Q: What does r2SCAN give for La3TlGe in P6_3/mmc?
A: The volume is 31.1 Å³/atom.

Q: What does r2SCAN give for Ce2Mn2Fe15 in R-3m?
A: The volume is 14.2 Å³/atom.

Q: What does r2SCAN+U give for CeNpO4 in Fd-3m?
A: The volume is 13.3 Å³/atom.

Q: What does r2SCAN give for Ce2MgSn2 in P4/mbm?
A: The volume is 29.0 Å³/atom.

Q: What does r2SCAN+U give for RbVF3 in R-3m?
A: The volume is 15.8 Å³/atom.
In experiments on RbVF3 (Pm-3m), the volume is 14.63 Å³/atom (diffraction).

Q: What does r2SCAN0 give for Rb2NaScF6 in Fm-3m?
A: The volume is 15.6 Å³/atom.

Task: estimate the r2SCAN+U+rVV10 result for TiWBr6 in P4_2/m.
Answer: volume 30.4 Å³/atom

Q: What does r2SCAN give for Li2Nb2CN2 in P6_3mc?
A: The volume is 9.8 Å³/atom.

Task: estimate the r2SCAN result for FeCoNiP in I-4.
Answer: volume 10.9 Å³/atom

Q: What does r2SCAN+rVV10 give for ReCl4 (rhenium(IV) chloride) in Cmmm?
A: The volume is 22.9 Å³/atom.

Q: What does r2SCAN give for UAsN in P4/nmm?
A: The volume is 16.5 Å³/atom.

Q: What does r2SCAN give for LiCuO2 in C2/m (no spin)?
A: The volume is 9.3 Å³/atom.

Task: estimate the PBE result for Tl2HgSnSe4 in I-42m.
Answer: volume 30.0 Å³/atom

Task: estimate the PBE result for GdLu3O6 in R3.
Answer: volume 14.3 Å³/atom

Q: What does r2SCAN give for Li3AlF6 (lithium aluminum hexafluoride) in R3?
A: The volume is 9.2 Å³/atom.

Task: estimate the r2SCAN result for Fe6ZnGe6 in P6/mmm.
Answer: volume 13.9 Å³/atom

Q: What does r2SCAN+rVV10 give for K2GeTeO6 in R3?
A: The volume is 14.0 Å³/atom.

Task: estimate the r2SCAN+rVV10 result for PbSe2 (lead diselenide) in I4/mcm.
Answer: volume 26.8 Å³/atom

Q: What does r2SCAN+rVV10 give for Ti5Sn2S12 in C2/m?
A: The volume is 21.6 Å³/atom.

Task: estimate the r2SCAN result for ZrFeSi in Pnma (nonmagnetic calculation).
Answer: volume 14.7 Å³/atom

Task: estimate the r2SCAN+D4 result for CO2 (carbon dioxide) in Pa-3.
Answer: volume 13.9 Å³/atom
As measured, CO2 (Pa-3) has a volume of 14.82 Å³/atom (150 K, diffraction).

Task: estimate the PBE result for K2Hf2O5 in Fddd.
Answer: volume 20.1 Å³/atom

Q: What does r2SCAN give for NaCu2Ti2Te4 in R3m (nonmagnetic calculation)?
A: The volume is 23.2 Å³/atom.

Q: What does r2SCAN give for CsRbNb2Cl6 in Fm-3m?
A: The volume is 27.1 Å³/atom.

Q: What does r2SCAN give for Sc2Mo2AlC3 in P63/mmc?
A: The volume is 12.8 Å³/atom.

Task: estimate the r2SCAN result for Na2MoPdAs2 in P-4m2.
Answer: volume 20.1 Å³/atom

Q: What does PBE give for perovskite yttrium orthochromite?
A: The volume is 11.1 Å³/atom.

Q: What does r2SCAN give for Hf3BN in P2_1/m?
A: The volume is 14.4 Å³/atom.

Task: estimate the r2SCAN result for MnCo2B3 in P2_12_12_1.
Answer: volume 7.9 Å³/atom

Task: estimate the r2SCAN+rVV10 result for LiZnPS4 (lithium zinc thiophosphate) in I-4.
Answer: volume 20.9 Å³/atom
Measurements on LiZnPS4 (I-4) find a volume of 20.96 Å³/atom (diffraction).

Q: What does PBE give for Ca2NbN3 in C2/m?
A: The volume is 13.0 Å³/atom.

Task: estimate the HSEsol result for CsLiZnTe2 in I-4m2.
Answer: volume 30.4 Å³/atom